Simulation summary

| crystal | space group | system | lab value | method | result |
|---|---|---|---|---|---|
| Ge₂SSe | Pmn2₁ | -0.5% isotropic strain within the (010) plane | unstrained Ge2SSe (alloy, Pnma): smallest direct gap = 1.38 eV (polarised absorption and photoreflectance) | LDA | computed minimum direct band gap 0.929 eV |
| rutile-type CoF₂ | - | - | ordered moment = 2.57 μB (rutile, powder, for Co, neutron diffraction) | PBE+U | largest local magnetic moment (spin contribution) 2.785 μ_B |
| Ni7Si4 | P-6m2 | - | - | MACE-MPA-0 (machine-learned potential) | volume per atom 11.6 Å³/atom |
| aluminum tin oxide Al₂SnO₅ | Pnma | - | - | PBEsol | crystallographic density Dx 4.461 g/cm3; average nearest-neighbor distance 1.811 Å; unit cell dimension a 7.884 Å; lattice constant b 6.211 Å; lattice constant c 7.683 Å; average Al-site bond length (first coordination sphere) 1.867 Å |
| Co-Ag compound CoAg | P6̄m2 | - | - | WC | DOS within ~0.2 eV of EF 1.097 states/eV per atom; mean carrier speed at the Fermi energy 3.140 10⁵ m/s; spin polarisation of the electronic states near the Fermi level -71.88 %; largest local magnetic moment (spin contribution) 1.772 μ_B |
| Na-Mg-Pt compound NaMgPt₄ | P6̄ | - | - | SevenNet-0 (machine-learned potential) | VRH shear modulus G 30.59 GPa; VRH Young's modulus 85.41 GPa; C11 189.8 GPa; C12 122.7 GPa; C13 100.9 GPa; C33 206.2 GPa |
| zinc telluride ZnTe | - | - | formation enthalpy = -119.3 kJ/mol (298 K) | AM05 | formation enthalpy -0.41 eV atom⁻¹ |
| GeHf2O6 | C222 | - | - | PBE | crystallographic density Dx 4.327 g/cm3; average nearest-neighbor distance 1.844 Å; unit cell dimension a 6.065 Å; lattice constant b 10.15 Å; lattice constant c 6.551 Å; ⟨dNN⟩ (Hf site, 4-fold coordination) 1.953 Å |